Computed values

Task: estimate the DFT (LDA) result for the (100) facet of Sn2CGe (Pmn21) (thickness t = 3.9 Å).
Answer: calculated smallest direct gap 0.923 eV

Task: estimate the r²SCAN0+D4 result for the (0001) surface of α-quartz SiO2 (P3221) (5.4 Å film).
Answer: calculated smallest direct gap 6.547 eV
Measurements on bulk SiO2 (P42/mnm) find an optical gap of 8.75 eV (single crystal, 290 K, optical absorption threshold).

Q: What does DFT-PBE give for the (11-20) surface of NaGeN (P63mc) (4.7 Å film)?
A: The calculated smallest direct gap is 1.261 eV.

Task: estimate the DFT-HSE06 result for a (110) film of AlP (about 8 Å thick, with As for the outermost P).
Answer: calculated smallest direct gap 2.361 eV

Task: estimate the rev-vdW-DF2 result for a two-dimensional (2D) nanosheet of BiSb3Se3Te3 (Cm) (1L nanosheet).
Answer: calculated smallest direct gap 0.933 eV

Task: estimate the r²SCAN+D3(BJ) result for a two-dimensional (2D) nanosheet of alpha-stannous oxide (P4/nmm) (N = 2 layers).
Answer: calculated smallest direct gap 2.491 eV
In experiments on bulk SnO (P4/nmm), the smallest direct gap is 2.5 eV.

Q: What does PBEsol+D3(BJ) give for a sheet of InGaSe2 (R3m) (3 layers)?
A: The calculated smallest direct gap is 0.701 eV.

Q: What does optB88-vdW give for the (11-20) facet of CuCaP (P63/mmc) (thickness t = 4.0 Å)?
A: The calculated smallest direct gap is 1.250 eV.

Q: What does HSE03 give for the (010) facet of ordered Sn0.5Ge0.5O2 (P21/c) (thickness t = 9.3 Å)?
A: The calculated smallest direct gap is 3.117 eV.

Q: What does GLLB-SC give for CoIn2Na3O6 (C2/m)?
A: The calculated smallest direct gap is 3.093 eV.

Q: What does PBE+D3(BJ) give for a two-dimensional (2D) nanosheet of ordered Sb2Se1.5S1.5 (P2/m) (1L nanosheet)?
A: The calculated smallest direct gap is 0.905 eV.
When Sb2Se1.5S1.5 (alloy, Pnma) is measured, the band gap is 1.33 eV (nanostructure, optical absorption).

Task: estimate the PBE0@PBE result for the (110) facet of tantalum(V) oxide (Cmmm) (thickness t = 11.0 Å).
Answer: calculated smallest direct gap 5.535 eV
Experimentally, bulk Ta2O5 (Amm2) has a band gap of 4.0 eV (powder, diffuse reflectance).